DFT results

ordered Sn0.125Si0.375Ge0.5 (Amm2, no. 38), +2.4% (010) biaxial strain; GFN1-xTB (tight binding); cell volume per atom: 25 Å³/atom
Cu2NF (P-4m2); GGA-PBE; cell volume per atom: 12 Å³/atom
PbGe7 (P3m1, no. 156), uniaxially strained by +1% along [0001]; GGA-PBE; cell volume per atom: 26 Å³/atom
Hg2SSe (Pmc21); GGA-PBEsol; cell volume per atom: 27 Å³/atom
Sr2HfRuO6 (C2/m); SevenNet-l3i5 (machine-learned potential); cell volume per atom: 13 Å³/atom
WSiC2 (P3m1, no. 156); GGA-PBEsol; cell volume per atom: 11 Å³/atom
orthorhombic-II HfO2, -2% (010) biaxial strain; DFT-LDA; cell volume per atom: 9 Å³/atom; vs measured: unstrained HfO2 (P21/c): volume 11.53 Å³/atom (diffraction)
Ru (Fm-3m); GGA-PBEsol; cell volume per atom: 14 Å³/atom; vs measured: Ru (P63/mmc): volume 13.57 Å³/atom (diffraction)
AsTaO4 (Cmmm, no. 65), Cmmm symmetry prior to relaxation; MACE-MPA-0+D3(BJ) (machine-learned potential); cell volume per atom: 12 Å³/atom
LaOBiS2 (P4/nmm), +1.5% uniaxial strain along [110]; r²SCAN+rVV10; cell volume per atom: 23 Å³/atom
MgSiN2 (R3m); DFT-LDA; cell volume per atom: 11 Å³/atom
Li2PdAl (F-43m, no. 216); MACE-MPA-0 (machine-learned potential); cell volume per atom: 14 Å³/atom; vs measured: volume 13.72 Å³/atom (diffraction)
Cd3PBi (Pmm2, no. 25); PET-OMAD-S (machine-learned potential); cell volume per atom: 27 Å³/atom
Si3C (R3m, no. 160), uniaxially strained by -1% along [0001]; Tersoff (force field); cell volume per atom: 14 Å³/atom
Zr2HfO6 (I4/mmm, no. 139); BLYP; cell volume per atom: 11 Å³/atom
NbTiSiGe (Pmmm); GGA-PBE; cell volume per atom: 16 Å³/atom